Formula & Space group & Case & Functional & Remark & Highest phonon wavenumber at q = 0 (without LO–TO splitting) [1/cm] & experimental value \\
\hline
Ta2ZnAl & I4/mmm, #139 & - & SevenNet-l3i5 (machine-learned potential) & without LO-TO splitting & 315 & - \\
Cd2Mg3ZnSe6 & P1, #1 & - & r²SCAN & without LO-TO splitting & 295 & - \\
nickel germanide (NiGe) & P6_3/mmc, #194 & same cell size and shape as NiSn & PET-OMat-S (machine-learned potential) & without LO-TO splitting & 214 & - \\
SrCr2C2 & I4/mmm, #139 & - & HSE & without LO-TO splitting & 584 & - \\
TaV2MoP4 & Pmm2 & - & PET-OMat-S (machine-learned potential) & without LO-TO splitting & 412 & - \\
RbNa2H3 & Immm, #71 & [001] axis strained by +1.5%, remaining dimensions unchanged & GGA-PBEsol & without LO-TO splitting & 852 & - \\
Cs2SrF4 & I4/mmm & +1% biaxial strain in the (001) plane, other dimensions held & PET-OMAD-S+D3(BJ) (machine-learned potential) & without LO-TO splitting & 363 & - \\
KAgAsCl6 & C2, #5 & - & GGA-PBEsol & without LO-TO splitting & 285 & - \\
Ag2ZnSnS3Se & Cm & - & r²SCAN & without LO-TO splitting & 331 & - \\
Al2In2N2PAs & Pmm2, #25 & under biaxial strain of +2% in the (100) plane & GGA-PBEsol & without LO-TO splitting & 545 & - \\
ordered Mg0.125Zn0.875O & P3m1, #156 & under biaxial strain of -1.5% in the (0001) plane & r²SCAN & without LO-TO splitting & 572 & - \\
ordered TaGe0.75Sn0.25 & R3m, #160 & - & r²SCAN & without LO-TO splitting & 264 & - \\
MnFe2Al & Fm-3m, #225 & same cell size and shape as MnFe2Ga & DFT-LDA & without LO-TO splitting & 389 & - \\
In4BSb5 & Imm2 & -0.5% biaxial strain in the (001) plane & PET-OMAD-S (machine-learned potential) & without LO-TO splitting & 519 & - \\
trigonal BaSi2 & P-3m1 & - & GGA-PBEsol & without LO-TO splitting & 418 & BaSi2 (orthorhombic, Pnma): highest zone-centre phonon = 486 cm⁻¹ (film, Raman microscopy) \\
Ba3Mg4O7 & Immm, #71 & - & SevenNet-0 (machine-learned potential) & without LO-TO splitting & 594 & - \\